{"formula": "ordered BiI0.5Br0.5", "sg": "Cm", "case": "+4.5% shear deformation between [100] and [010]", "xc": "HSE06@PBE", "theoretical lowest direct band-gap energy E_dir [eV]": 0.819, "experiment": "BiI0.5Br0.5 (alloy, C2/m): band gap = 0.1 eV (77 K, laser ARPES on cleaved)"}
{"formula": "SnCdTiTe4", "sg": "R3m", "xc": "LDA", "mean density of states in a window of roughly ±0.2 eV centred on E_F [states/eV per atom]": 0.559, "spin polarization near the Fermi level [%]": 43.70, "maximum local spin moment [Bohr magnetons]": 0.354}
{"formula": "cubic diamond (C)", "case": "under biaxial strain of +3% in the (110) plane, other dimensions fixed", "xc": "PBE", "remark": "without LO-TO splitting", "ω_max(Γ) [cm⁻¹]": 1264, "experiment": "unstrained C (diamond, Fd-3m): highest zone-centre phonon = 1332.3 cm⁻¹ (triply degenerate, only first-order mode, Raman)"}
{"formula": "B2 RuSi", "xc": "PBE", "longitudinal acoustic velocity (polycrystalline average) [km s⁻¹]": 6.799, "isotropic aggregate V_S [km s⁻¹]": 3.498, "θ_D from elastic constants [K]": 500.6}
{"formula": "β-InSe", "xc": "PET-MAD-S 1.6+D3(BJ) (machine-learned potential)", "mean atomic volume [Å³ per atom]": 29.4}
{"formula": "Hf2Ag", "sg": "I4/mmm", "case": "under biaxial strain of +3% in the (001) plane, other dimensions fixed", "xc": "PBEsol", "frequency of the lowest Γ-point optical mode (negative values denote imaginary frequencies) [cm⁻¹]": 97.92}
{"formula": "H2ZnSO5", "sg": "P-1", "xc": "PBEsol", "harmonic mean of the directional hole effective masses [mₑ]": 1.948}
{"formula": "NiZnSn2", "sg": "P-3m1", "case": "biaxially strained by -2% in the (0001) plane", "xc": "PBE", "frequency of the lowest Γ-point optical mode (negative values denote imaginary frequencies) [cm⁻¹]": 120.5}
{"formula": "HfSi2C2Sn", "sg": "Imm2", "xc": "PET-OMAD-S (machine-learned potential)", "mean atomic volume [Å³ per atom]": 14.7}
{"formula": "MgMn6Sn6", "sg": "P6/mmm", "case": "spins alternating (10-11) planes", "xc": "PBEsol", "crystal density [g cm⁻³]": 7.939, "average nearest-neighbour interatomic distance [Å]": 2.723}
{"formula": "NbCu2", "sg": "P6422", "case": "at 1.5 GPa", "xc": "PBEsol", "theoretical electronic band gap [eV]": 0.00}
{"formula": "HfSiC2", "sg": "R3m", "xc": "r2SCAN", "formation energy from the elements [eV per atom]": -0.17}
{"formula": "BSb", "case": "sheet", "xc": "HSE06", "ionization energy [eV]": 4.75}
{"formula": "Sr2ZrSnO6", "sg": "Pmm2", "xc": "PBE", "conduction-band effective mass [mₑ]": 0.31}
{"formula": "Ag3Cu3Sn2", "sg": "Pm", "case": "uniaxially strained by -0.8% along [001]", "xc": "PBEsol", "first-shell Sn bond distance (max.) [Å]": 3.019, "average transverse strain [%]": 0.298}
{"formula": "V2O5", "sg": "I4/mmm", "xc": "PBE", "mean atomic volume [Å³ per atom]": 15.6, "experiment": "V2O5 (Pmmn): volume = 12.91 Å³/atom (diffraction)"}
{"formula": "Sc2In2AlN5", "sg": "I4mm", "xc": "PET-OMat-S (machine-learned potential)", "mean atomic volume [Å³ per atom]": 11.7}
{"formula": "TiZrGe", "sg": "Cmcm", "xc": "PBE", "compression modulus [GPa]": 123}
{"formula": "RuCo3Si8", "sg": "R-3m", "xc": "r2SCAN", "mean density of states in a window of roughly ±0.4 eV centred on E_F [states/eV per atom]": 0.336}
{"formula": "ordered GaSe0.5S0.5", "case": "atomically thin sheet, both in-plane lattice constants changed by +0.5%", "xc": "LDA", "theoretical electronic band gap [eV]": 2.25}
{"formula": "LaPd2As2", "sg": "I4/mmm", "case": "biaxially strained by -1% in the (001) plane", "xc": "LDA", "mean atomic volume [Å³ per atom]": 18.4}
{"formula": "Na4FeNi2O6", "sg": "C2/m", "xc": "r2SCAN", "maximum local spin moment [Bohr magnetons]": 2.730}
{"formula": "InScAsI", "sg": "P-6m2", "case": "at 3 GPa", "xc": "rev-vdW-DF2", "cell length a [Å]": 3.877, "lattice constant c [Å]": 17.41, "crystal density [g cm⁻³]": 5.299, "average nearest-neighbour interatomic distance [Å]": 2.719, "shortest I–neighbor distance in the first coordination shell [Å]": 3.002, "first-shell I bond distance (max.) [Å]": 3.002}
{"formula": "AuAl5S8", "sg": "F-43m", "xc": "AM05", "compression modulus [GPa]": 91}
{"formula": "ScSbS3", "case": "atomically thin sheet", "xc": "HSE06", "remark": "doubtful", "ionization energy [eV]": 6.87}
{"formula": "zircon-type ScPO4", "sg": "I41/amd", "case": "+1.5% uniaxial strain along [110]", "xc": "PBE", "theoretical lowest direct band-gap energy E_dir [eV]": 4.901}
{"formula": "In2GaNAs2", "sg": "Imm2", "xc": "revPBE", "formation energy from the elements [eV per atom]": -0.05}
{"formula": "cubic BaTiO3", "case": "uniaxially strained by +1% along [001]", "xc": "LDA", "theoretical electronic band gap [eV]": 1.68, "experiment": "unstrained BaTiO3 (Pm-3m): band gap = 3.41 eV (thermal gap from high-temperature equilibrium conductivity (above 600 C), conductivity minimum vs PO2)"}
{"formula": "PbZrO3", "sg": "Amm2", "xc": "CHGNet 0.3.0 (machine-learned potential)", "energy relative to the Pm-3m phase [meV/atom]": -45.49}
{"formula": "SrNi2As2", "sg": "I4/mmm", "case": "+2% biaxial strain in the (001) plane", "xc": "PET-MAD-S 1.6 (machine-learned potential)", "frequency of the lowest Γ-point optical mode (negative values denote imaginary frequencies) [cm⁻¹]": -62.92}
{"formula": "In2Ga2SSe3", "sg": "P3m1", "case": "-2% biaxial strain in the (0001) plane", "xc": "PET-MAD-S 1.6+D3(BJ) (machine-learned potential)", "remark": "without LO-TO splitting", "ω_max(Γ) [cm⁻¹]": 319}
{"formula": "WMoP2Br2", "sg": "P-6m2", "case": "under 1 GPa pressure", "xc": "PBE+D3(BJ)", "theoretical electronic band gap [eV]": 0.00}